Calculated properties

We ran PET-OMAD-S (machine-learned potential) on trigonal ScGa3Al2N6 (P3m1) and found that its elastic stiffness coefficient c44 is 68.58 GPa. We ran DFT (PBE) on orthorhombic BaSi (Cmcm) (under 1 GPa) (remark: without LO-TO splitting) and found that its highest optical phonon frequency at Γ is 333 cm⁻¹. We ran r2SCAN meta-GGA on orthorhombic YScInN3 (Imm2) and found that its theoretical bandgap energy is 1.61 eV. When wurtzite InP (P63mc) is calculated with GFN1-xTB (tight binding), the mean atomic volume is 26.7 Å³ per atom. In experiments on InP (F-43m), the volume is 25.41 Å³/atom (diffraction). We ran r2SCAN meta-GGA on tetragonal Ba2ZrHfO6 (P4/mmm) and found that its formation energy from the elements is -3.70 eV atom⁻¹. When NaBiTeSe (P3m1) (P3m1 order with 67% unlike pairs) is calculated with DFT (PBE), the lattice parameter a is 5.246 Å, the length of lattice vector c is 13.33 Å, the ρ is 4.585 g cm⁻³ and the average nearest-neighbour interatomic distance is 2.841 Å. We ran DFT (PBE) on orthorhombic CdCuSSe (Pmm2) and found that its compression modulus is 58 GPa. We ran HSE06@PBE on trigonal GeSi2 (P3m1) ([0001] axis strained by +2%, remaining dimensions unchanged) and found that its theoretical Eg (direct) is 1.956 eV. We ran PET-OMat-S (machine-learned potential) on rhombohedral Ga5AlAs3Sb3 (R3) and found that its min. optical phonon freq. at Γ (imag. as negative) is 46.19 cm⁻¹. We ran HSE06@PBE on rhombohedral ZnCl2 (R-3m) (under 1.5 GPa) and found that its theoretical Eg (direct) is 5.781 eV. We ran DFT (PBEsol) on monoclinic MgTiSe3 (Cm) and found that its DOS within ~0.2 eV of EF is 0.209 states/eV per atom. When delafossite AgTaN2 (+1% biaxial strain parallel to (11-20), zero out-of-plane strain) is calculated with r2SCAN meta-GGA (remark: doubtful), the electron effective mass is 0.37 m₀.